Computed values

Task: estimate the DFT (PBEsol) result for Sc6FeSe2 in P-62m.
Answer: mean atomic volume 18.8 Å3/atom

Q: What does r2SCAN meta-GGA give for K4Na2SbBi in P-6m2, hexagonal (uniaxially strained by -1.2% along [1-100])?
A: The energy difference ΔE with respect to the unstrained lattice is 0.545 meV atom⁻¹ and the tension-positive uniaxial stress is -0.365 GPa.

Q: What does DD-r2SCANH give for LaF2I in R-3m, rhombohedral?
A: The computed band gap E_g is 5.79 eV.

Task: estimate the HSE06 hybrid DFT result for Mn6AlGe in P-6m2, hexagonal (remark: not the ground state).
Answer: computed band gap E_g 0.00 eV

Q: What does MS-B86bl give for Cr2OTeBr2 in Pmmn, orthorhombic (pressurized to 1 GPa)?
A: The DOS within ~0.4 eV of E_F is 0.390 states/eV per atom, the degree of spin polarisation around E_F is 81.74 % and the largest atomic spin magnetic moment is 3.455 μB.

Q: What does MS2 give for Mg4PdHg2 in R-3m (on the lattice of Mg4PdZn2)?
A: The DOS within ~0.2 eV of E_F is 0.286 states/eV per atom.

Q: What does r2SCAN meta-GGA give for TaW5Re in Fmm2, orthorhombic?
A: The computed band gap E_g is 0.00 eV.

Task: estimate the DFT (PBEsol) result for ε-Fe3Ge (-2.4% isotropic strain within the (0001) plane) (remark: doubtful).
Answer: energy difference ΔE with respect to the unstrained lattice 19.56 meV atom⁻¹

Task: estimate the PET-MAD-S 1.6+D3(BJ) (machine-learned potential) result for Cu2HgSiS4 in I-42m, tetragonal (pressurized to 6 GPa).
Answer: mean atomic volume 17.7 Å3/atom

Task: estimate the PET-OMAD-S (machine-learned potential) result for NaLiLuSbS4 in P2/m, monoclinic.
Answer: ΔH_f -1.20 eV atom⁻¹

Task: estimate the HSE06 hybrid DFT result for Sn4Ge2S3Te3 in P2/m, monoclinic (pressurized to 4.5 GPa).
Answer: computed band gap E_g 0.00 eV

Task: estimate the HSE12 result for Ta6CrMo5 in Immm, orthorhombic (+3% isotropic strain within the (010) plane).
Answer: computed band gap E_g 0.00 eV

Task: estimate the DFT-LDA result for ordered Sb0.75As0.25Bi3 in R3m, rhombohedral (remark: doubtful).
Answer: DOS within ~0.4 eV of E_F 0.207 states/eV per atom

Task: estimate the HSE06 hybrid DFT result for Ti3SSe2Te3 in P3m1 (on the lattice of Hf3SSe2Te3).
Answer: computed band gap E_g 0.00 eV

Q: What does HSE06+D3 give for C2N2S3 in Pnma, orthorhombic?
A: The mean atomic volume is 20.5 Å3/atom.
As measured, C2N2S3 (Pnma) has a volume of 20.20 Å³/atom (diffraction).

Q: What does GFN1-xTB (tight binding) give for Pt8Al in I4/mmm, tetragonal?
A: The stiffness matrix element C44 is 30.51 GPa, the Poisson's ratio from the Hill-averaged bulk and shear moduli is 0.419, the speed of sound (longitudinal, polycrystalline) is 3.540 km s⁻¹, the speed of sound (shear waves, polycrystal) is 1.320 km s⁻¹ and the Debye temperature from elastic constants is 175.2 K.

Task: estimate the DFT (PBEsol) result for Zr4HfTaMo2C8 in C2/m, monoclinic (+1% isotropic strain within the (001) plane).
Answer: mean atomic volume 11.8 Å3/atom

Q: What does r2SCAN meta-GGA give for USiO4 in I41/amd (remark: doubtful: it includes the strain energy of another functional's geometry)?
A: The ΔH_f is -3.41 eV atom⁻¹.
As measured, it has a formation enthalpy of -1970 kJ/mol (powder, 298 K, oxide melt solution calorimetry).

Task: estimate the DFT (PBEsol) result for TiV2Ta3Ge3 in Amm2, orthorhombic (applied [001]–[100] shear of +2.25%).
Answer: DOS within ~0.2 eV of E_F 0.870 states/eV per atom, degree of spin polarisation around E_F 18.61 %, largest atomic spin magnetic moment 0.794 μB, energy difference ΔE with respect to the unstrained lattice 3.033 meV atom⁻¹ and shearing stress (τ) 2.786 GPa

Task: estimate the TM result for AuPd2Sn2 in Pmma.
Answer: DOS within ~0.2 eV of E_F 0.385 states/eV per atom

Q: What does HSE06 hybrid DFT give for PuSn2 in Cmmm, orthorhombic (remark: doubtful: it relaxed to a cell whose proportions differ from the given one's by over 8%)?
A: The net magnetic moment μ is 0.00 μB per atom.

Q: What does vdW-DF2 give for V3PdCu in I4mm (remark: doubtful: it includes the strain energy of another functional's geometry)?
A: The ΔH_f is -0.04 eV atom⁻¹.

Q: What does SevenNet-l3i5 (machine-learned potential) give for YCuF6 in R-3, rhombohedral?
A: The ΔH_f is -2.73 eV atom⁻¹.

Task: estimate the DFT (PBEsol) result for CdBiSeS in R3m, rhombohedral.
Answer: ΔH_f -0.30 eV atom⁻¹